DFT results

Compound & Space group & System & Theory & Theoretical band gap [eV] & experiment \\
\hline
tetragonal NiTi$_{3}$Zn$_{2}$ & P4mm & - & r²SCAN & 0.00 & - \\
rhombohedral AcNaS$_{2}$ & R-3m & - & HSE & 3.69 & - \\
tetragonal As$_{3}$GaIn$_{2}$ & I-4m2 & - & r2SCAN+rVV10 & 0.25 & - \\
monoclinic LiNb$_{7}$O$_{12}$ & P2$_{1}$/c & - & r2SCANh & 0.81 & - \\
monoclinic AgGaMgTe$_{3}$ & Cm & start: r²SCAN & GW (G₀W₀@r2SCAN) & 1.28 & - \\
monoclinic Mo$_{5}$O$_{8}$Sr & P2$_{1}$/c & - & HSE & 0.72 & - \\
tetragonal Al$_{4}$CN$_{2}$O & I-42m & - & r²SCAN & 2.46 & - \\
rhombohedral CoFe$_{8}$ & R-3 & - & r²SCAN & 0.00 & - \\
CsCl-type IrGa & Pm-3m & - & r²SCAN & 0.00 & - \\
HfB2O5 & P21/c & - & r2SCANh & 5.97 & - \\
monoclinic CLaO & C2/m & - & HSE & 4.33 & - \\
orthorhombic InSr$_{3}$Zn & Cmcm & - & r²SCAN & 0.00 & - \\
orthorhombic BaMgP$_{2}$Sr & Cmc2$_{1}$ & - & HSE & 1.64 & - \\
monoclinic CdMg$_{2}$Te$_{3}$ & Cc & - & HSE & 2.65 & - \\
melilite-type Ge$_{2}$OS$_{6}$Sr$_{2}$Zn & - & - & HSE & 3.61 & band gap = 3.3 eV (tetragonal) \\
tetragonal ordered PbZr$_{0.75}$Ti$_{0.25}$O$_{3}$ & I4mm & - & HSE & 3.28 & - \\
trigonal ordered CdSe$_{0.8}$S$_{0.2}$ & P3m1 & - & DD-RSH-CAM with spin-orbit coupling & 1.96 & - \\
orthorhombic Pb$_{2}$S$_{4}$Zr & Pbam & - & HSE & 1.55 & - \\
triclinic Al$_{4}$O$_{11}$Sc$_{4}$ & P1 & - & DD-r2SCANH & 3.16 & - \\
monoclinic LaO$_{4}$P & P2$_{1}$/c & - & HSE & 7.49 & optical gap = 8.0 eV (host exciton creation energy near 10 K) \\
triclinic O$_{12}$Te$_{3}$W & P-1 & - & G0W0 with spin-orbit coupling & 3.81 & - \\
tetragonal Ba$_{3}$Lu$_{2}$O$_{6}$ & I4/mmm & - & r2SCANh & 3.64 & - \\
tetragonal CuMg$_{3}$O$_{4}$ & I4/mcm & - & r²SCAN & 0.29 & - \\
K2CuAs & Cmcm & - & r2SCAN+rVV10 & 1.33 & - \\
α-Bi2O3 & P21/c & - & DD-RSH-CAM with spin-orbit coupling & 3.47 & band gap = 2.8 eV (approximate) \\
rhombohedral LiS$_{2}$Sc & R-3m & - & GW (G₀W₀@r2SCAN) & 3.16 & - \\
Ga2Si2O7 & C2/c & - & DD-r2SCANH with spin-orbit coupling & 8.01 & - \\
orthorhombic ordered Ga$_{0.2}$Al$_{0.8}$Sb & Imm2 & - & G0W0 with spin-orbit coupling & 1.57 & Ga0.2Al0.8Sb (alloy, F-43m): band gap = 1.49 eV (300 K, cast ingot, p-type 8.6e17 to 2.8e18 cm-3, optical) \\
rhombohedral BiSb$_{3}$Te$_{3}$ & R3m & - & r2SCAN+rVV10 & 0.00 & - \\
monoclinic Be$_{2}$La$_{2}$O$_{5}$ & C2/c & - & r2SCANh & 5.42 & - \\
Gd3FeO6 & Cmc21 & - & HSE & 4.35 & - \\
rhombohedral GeO$_{3}$Si & R-3 & - & HSE06+D3 & 3.63 & - \\